Computed values

[r2SCAN] hexagonal La2AuZnSi2 (P-6m2): formation energy = -0.83 eV/atom
[TPSS] monoclinic Al2SeSBr2 (Pm) (remark: doubtful: it includes the strain energy of another functional's geometry): formation energy = -1.08 eV/atom
[BEEF-vdW] monoclinic TiWCoAg (Pm) (remark: doubtful: it includes the strain energy of another functional's geometry): formation energy = 0.20 eV/atom
[LDA] monoclinic Ba2Sr2SeSTe2 (Pm), (2+2) SL (remark: doubtful: it includes the strain energy of another functional's geometry): formation energy = -2.05 eV/atom
[TM] monoclinic Li2Au2SeS (C2/m), (2+2) SL (remark: doubtful: it includes the strain energy of another functional's geometry): formation energy = -0.54 eV/atom
[PET-OMat-S (machine-learned potential)] WMoRuRh (P4/mmm), 4 + 4 superlattice: formation energy = -0.05 eV/atom
[r²SCAN+D3(BJ)] rhombohedral Sc4AuCuAgCd (R3m), (1+1) SL: formation energy = -0.45 eV/atom
[HSE06] orthorhombic HfZrGe2 (Pmc21), (2+2) SL: formation energy = -0.82 eV/atom
[SOGGA] MnCo2Sn (Fm-3m): formation energy = -0.16 eV/atom; vs measured: formation enthalpy = -62.5 kJ/mol (give or take 0.029, at 298 K, by direct synthesis calorimetry)
[PBEsol] tetragonal CuHg2GaSe4 (I-42m): formation energy = -0.33 eV/atom
[PBEsol] hexagonal MgPtAl (P63/mmc): formation energy = -0.78 eV/atom
[PBEsol] CrB-type YGe (Cmcm): formation energy = -0.98 eV/atom
[TM] cubic TiW (Pm-3m): formation energy = 0.11 eV/atom
[LDA] monoclinic SiSSe (C2/m) (remark: doubtful: it includes the strain energy of another functional's geometry): formation energy = -0.54 eV/atom
[AM05] hexagonal Zr2CuP2 (P63/mmc) (remark: doubtful: it includes the strain energy of another functional's geometry): formation energy = -1.12 eV/atom
[PBEsol] rhombohedral Lu4Sb2BiAs (R-3m), (2+2) SL: formation energy = -1.05 eV/atom
[r2SCAN] orthorhombic Ca2Pb4Te3Se3 (Pmmn), (2+2) SL: formation energy = -1.06 eV/atom
[PBEsol] tetragonal Ba2Pt2InSnGe4 (P4mm), (2+2) SL: formation energy = -0.67 eV/atom
[PET-OMAD-S (machine-learned potential)] monoclinic Ga4P2SbAs (Pm), (2+2) SL: formation energy = -0.27 eV/atom
[PBEsol] tetragonal CoNi (P4/nmm): formation energy = 0.00 eV/atom
[PET-OMat-S (machine-learned potential)] orthorhombic Au2Zn3Cu3 (Pmmm), (1+1) SL: formation energy = -0.14 eV/atom
[vdW-DF2] NaLiSc2S4 (P3m1), 1 + 1 superlattice: formation energy = -1.97 eV/atom
[PBEsol] Fe2Ga (P-3m1): formation energy = -0.14 eV/atom
[r²SCAN-L] hexagonal Mg4NiPdAl2 (P-6m2), (1+1) SL (remark: doubtful: it includes the strain energy of another functional's geometry): formation energy = -0.35 eV/atom